Computed values

According to DFT (PBEsol), rhombohedral B4PAs2Sb in R3m, no. 160 (-0.5% biaxial strain in the (11-20) plane) (remark: without LO-TO splitting) has a top optical phonon of 790 cm⁻¹.
According to DFT (PBEsol), tetragonal RuMo2W3 in P4/mmm, no. 123 (remark: without LO-TO splitting) has a top optical phonon of 251 cm⁻¹.
According to HSE06 hybrid DFT, trigonal Sn2GeSi9 in P3m1, no. 156 (remark: without LO-TO splitting) has a top optical phonon of 491 cm⁻¹.
According to DFT (PBEsol), trigonal V6N2O in P-31m, no. 162 (remark: without LO-TO splitting) has a top optical phonon of 673 cm⁻¹.
According to PET-OMat-S+D3(BJ) (machine-learned potential), chalcostibite CuSbS2 (-2.4% biaxial strain in the (001) plane) (remark: without LO-TO splitting) has a top optical phonon of 365 cm⁻¹. As measured, CuSbS2 (orthorhombic chalcostibite, Pnma) has a highest zone-centre phonon of 332 cm⁻¹ (film, Raman spectroscopy).
According to PET-OMat-S (machine-learned potential), orthorhombic OsTeSe in Pmn21, no. 31 (remark: without LO-TO splitting) has a top optical phonon of 252 cm⁻¹.
At the r2SCAN meta-GGA level, rhombohedral NiCoHfSi3 in R3m, no. 160 (at 4 GPa) (remark: without LO-TO splitting) shows a top optical phonon of 361 cm⁻¹.
According to r2SCAN meta-GGA, monoclinic Au3Ag3H4F2 in Cm, no. 8 (remark: without LO-TO splitting) has a top optical phonon of 1980 cm⁻¹.